Computed values

Experiment gives NaBaP3O9 (P212121) a volume of 14.02 Å³/atom (diffraction).
Q: What does r2SCAN give for NaBaP3O9 (space group P212121)?
A: The cell volume per atom is 14.1 Å³ per atom.

Experimentally, Be2SiO4 (R-3) has a volume of 8.82 Å³/atom (diffraction).
Q: What does r2SCAN+D4 give for Be2SiO4 (space group R-3)?
A: The cell volume per atom is 8.7 Å³ per atom.

As measured, CoSb2O6 (P42/mnm) has a volume of 11.14 Å³/atom (diffraction).
Task: estimate the r2SCAN0 result for CoSb2O6 (space group P42/mnm).
Answer: cell volume per atom 11.0 Å³ per atom

As measured, NbSe3 (P21/m) has a volume of 21.39 Å³/atom (diffraction).
Task: estimate the HSE06+D3 result for niobium triselenide (space group P21/m).
Answer: cell volume per atom 20.1 Å³ per atom

In the lab, KSb (P21/c) shows a volume of 37.95 Å³/atom (diffraction).
Q: What does HSE06 give for KSb (space group P21/c)?
A: The cell volume per atom is 38.8 Å³ per atom.

Experiment gives NiF2 (P42/mnm) a volume of 11.12 Å³/atom (diffraction).
Q: What does MS2 give for rutile-type nickel(II) fluoride?
A: The cell volume per atom is 11.1 Å³ per atom.

Experiment gives IrAs3 (Im-3) a volume of 18.97 Å³/atom (diffraction).
Task: estimate the BLYP result for iridium triarsenide (space group Im-3).
Answer: cell volume per atom 20.9 Å³ per atom

Experiment gives SbTeI (C2/m) a volume of 34.63 Å³/atom (diffraction).
Q: What does r2SCANh give for SbTeI (space group C2/m)?
A: The cell volume per atom is 37.7 Å³ per atom.

Measurements on SiS2 (Ibam) find a volume of 24.96 Å³/atom (diffraction).
Q: What does r2SCAN+rVV10 give for orthorhombic silicon disulfide?
A: The cell volume per atom is 24.3 Å³ per atom.

Experiment gives CeCo3B2 (P6/mmm) a volume of 11.23 Å³/atom (diffraction).
Q: What does r2SCAN+D3 give for CeCo3B2 (space group P6/mmm)?
A: The cell volume per atom is 10.8 Å³ per atom.

Experimentally, Tl3CuNb2Se12 (P21/c) has a volume of 26.09 Å³/atom (175 K, diffraction).
Q: What does HSEsol give for Tl3CuNb2Se12 (space group P21/c)?
A: The cell volume per atom is 26.3 Å³ per atom.

In experiments on IrGe (Pnma), the volume is 15.37 Å³/atom (diffraction).
Task: estimate the vdW-DF2 result for IrGe (space group Pnma).
Answer: cell volume per atom 18.0 Å³ per atom

Q: What does LAK give for CaB3O3(OH)5·4H2O (space group P21/c)?
A: The cell volume per atom is 8.3 Å³ per atom.

Measurements on CaCl2 (Pnnm) find a volume of 28.09 Å³/atom (diffraction).
Q: What does MACE-MPA-0 (a learned potential that was trained on PBE), at its own relaxed structure and not DFT's give for orthorhombic CaCl2 (space group Pnnm) (remark: in space group P4_2/mnm)?
A: The cell volume per atom is 29.2 Å³ per atom.

Q: What does vdW-DF-cx give for ZrSeS (space group P3m1)?
A: The cell volume per atom is 23.4 Å³ per atom.

Q: What does r2SCAN give for C14 ScMn2 (space group P63/mmc)?
A: The cell volume per atom is 16.7 Å³ per atom.